Calculated properties

Formula, Symmetry, Case, Theory, Remark, Highest zone-center phonon frequency [cm-1], expt.
rock-salt LaSe, Fm-3m, +1% biaxial strain in the (001) plane, DFT-PBEsol, without LO-TO splitting, 189, -
beta-silver iodide, -, at a pressure of 4 GPa, GFN1-xTB (tight binding), without LO-TO splitting, 170, "AgI (P63mc): highest zone-centre phonon 112 cm⁻¹ (nanostructure, Raman scattering)"